Simulation summary

Task: estimate the DFT-PBEsol result for Zr3As4 (space group I-43d) (remark: without LO-TO splitting).
Answer: highest-frequency Γ mode without LO–TO splitting 237 cm^-1

Q: What does DFT-r2SCAN give for trigonal HgZn3Se2Te2 (space group #156) (+3% uniaxial deformation along [11-20], cell otherwise fixed) (remark: without LO-TO splitting)?
A: The highest-frequency Γ mode without LO–TO splitting is 211 cm^-1.

Q: What does DFT (LDA) give for trigonal Sn2TiS3Se3 (space group #156) (remark: without LO-TO splitting)?
A: The highest-frequency Γ mode without LO–TO splitting is 338 cm^-1.

Q: What does PET-MAD-S 1.6 (machine-learned potential) give for Be2Cd2STe3 (space group Pmm2) (remark: without LO-TO splitting)?
A: The highest-frequency Γ mode without LO–TO splitting is 484 cm^-1.

Q: What does r2SCAN+D3(BJ) give for BaSr4N2Se2 (space group C2/m) (remark: without LO-TO splitting)?
A: The highest-frequency Γ mode without LO–TO splitting is 390 cm^-1.

Q: What does DFT-PBEsol give for tetragonal Sr3Al2O6 (space group #139) (remark: without LO-TO splitting)?
A: The highest-frequency Γ mode without LO–TO splitting is 719 cm^-1.

Q: What does DFT-PBEsol give for epsilon-FeSi-type NiSi (remark: without LO-TO splitting)?
A: The highest-frequency Γ mode without LO–TO splitting is 383 cm^-1.
Measurements on NiSi (Pnma) find a highest zone-centre phonon of 398 cm⁻¹ (film, Raman scattering at room temperature).

Task: estimate the DFT-HSE06 result for rhombohedral Ba4N2HI (space group #166) (remark: without LO-TO splitting).
Answer: highest-frequency Γ mode without LO–TO splitting 714 cm^-1

Q: What does DFT-PBEsol give for tetragonal CaRhAl4Si2 (space group #123) (remark: without LO-TO splitting)?
A: The highest-frequency Γ mode without LO–TO splitting is 453 cm^-1.

Q: What does DFT-r2SCAN give for hexagonal SrCuGe (space group #194) (biaxially strained by +0.8% in the (11-20) plane) (remark: without LO-TO splitting)?
A: The highest-frequency Γ mode without LO–TO splitting is 223 cm^-1.

Q: What does PET-MAD-S 1.6 (machine-learned potential) give for tetragonal MgCdSi2P4 (space group #82) (biaxially strained by -1.2% in the (001) plane) (remark: without LO-TO splitting)?
A: The highest-frequency Γ mode without LO–TO splitting is 474 cm^-1.

Q: What does DFT-HSE06 give for monoclinic CdHgZn2S4 (space group #8) (remark: without LO-TO splitting)?
A: The highest-frequency Γ mode without LO–TO splitting is 315 cm^-1.

Q: What does DFT-PBEsol give for MgLaCu2Ge2 (space group P-3m1) (remark: without LO-TO splitting)?
A: The highest-frequency Γ mode without LO–TO splitting is 255 cm^-1.

Task: estimate the HISS result for In2Al2PAs3 (space group R3m) (remark: without LO-TO splitting).
Answer: highest-frequency Γ mode without LO–TO splitting 387 cm^-1

Task: estimate the PET-OMAD-S (machine-learned potential) result for NiAs-type SnCu (biaxially strained by +1.2% in the (10-10) plane) (remark: without LO-TO splitting).
Answer: highest-frequency Γ mode without LO–TO splitting 219 cm^-1

Task: estimate the PET-MAD-S 1.6 (machine-learned potential) result for rhombohedral Ba4SSe3 (space group #166) (remark: without LO-TO splitting).
Answer: highest-frequency Γ mode without LO–TO splitting 218 cm^-1

Q: What does PET-MAD-S 1.6 (machine-learned potential) give for In3Al2P2Sb3 (space group R3m) (on the lattice of Ga3Al2P2Sb3) (remark: without LO-TO splitting)?
A: The highest-frequency Γ mode without LO–TO splitting is 471 cm^-1.

Task: estimate the DFT-PBEsol result for rhombohedral MgAl4As4Se (space group #160) (constrained to the CdAl4As4Se lattice) (remark: without LO-TO splitting).
Answer: highest-frequency Γ mode without LO–TO splitting 374 cm^-1

Task: estimate the DFT-HSE06 result for orthorhombic FrPdH (space group #63) (remark: without LO-TO splitting).
Answer: highest-frequency Γ mode without LO–TO splitting 1557 cm^-1

Q: What does HSE06+D3 give for monoclinic LiYI4 (space group #12) (remark: without LO-TO splitting)?
A: The highest-frequency Γ mode without LO–TO splitting is 233 cm^-1.

Q: What does r2SCAN+D3(BJ) give for monoclinic KRbTl2O2 (space group #8) (biaxially strained by -2.4% in the (010) plane) (remark: without LO-TO splitting)?
A: The highest-frequency Γ mode without LO–TO splitting is 384 cm^-1.

Task: estimate the DFT-PBEsol result for rhombohedral Al5AsSb4 (space group #160) (remark: without LO-TO splitting).
Answer: highest-frequency Γ mode without LO–TO splitting 353 cm^-1

Task: estimate the DFT-PBEsol result for tetragonal BeZnGe2As4 (space group #121) (remark: without LO-TO splitting).
Answer: highest-frequency Γ mode without LO–TO splitting 530 cm^-1

Task: estimate the DFT-PBEsol result for Mo2GaC MAX phase (space group P63/mmc) (+1% uniaxial strain along [1-100]) (remark: without LO-TO splitting).
Answer: highest-frequency Γ mode without LO–TO splitting 629 cm^-1

Q: What does DFT-HSE06 give for rhombohedral Ge4S7Te (space group #160) (remark: without LO-TO splitting)?
A: The highest-frequency Γ mode without LO–TO splitting is 352 cm^-1.

Q: What does DFT-r2SCAN give for Cd3Hg2S5 (space group R3m) (remark: without LO-TO splitting)?
A: The highest-frequency Γ mode without LO–TO splitting is 293 cm^-1.

Q: What does SG4 give for hexagonal Ni3InSn2 (space group #191) (+3% equibiaxial strain in (0001), other strain components zero) (remark: without LO-TO splitting)?
A: The highest-frequency Γ mode without LO–TO splitting is 238 cm^-1.

Q: What does DFT-HSE06 give for tetragonal Sr2Cu2HgO2Se2 (space group #139) (remark: without LO-TO splitting)?
A: The highest-frequency Γ mode without LO–TO splitting is 578 cm^-1.

Q: What does DFT-r2SCAN give for rhombohedral Co2Ge2STe3 (space group #160) (constrained to the Sn2Ge2STe3 lattice) (remark: without LO-TO splitting)?
A: The highest-frequency Γ mode without LO–TO splitting is 196 cm^-1.

Q: What does SevenNet-0 (machine-learned potential) give for tetragonal Sc3Ru2Au (space group #123) (remark: without LO-TO splitting)?
A: The highest-frequency Γ mode without LO–TO splitting is 237 cm^-1.

Q: What does DFT-r2SCAN give for orthorhombic WRuCoNi (space group #47) (biaxially strained by +3% in the (001) plane) (remark: without LO-TO splitting)?
A: The highest-frequency Γ mode without LO–TO splitting is 257 cm^-1.

Task: estimate the PET-OMAD-S (machine-learned potential) result for rhombohedral B3AlAsSb3 (space group #160) (constrained to the B3AlPSb3 lattice) (remark: without LO-TO splitting).
Answer: highest-frequency Γ mode without LO–TO splitting 683 cm^-1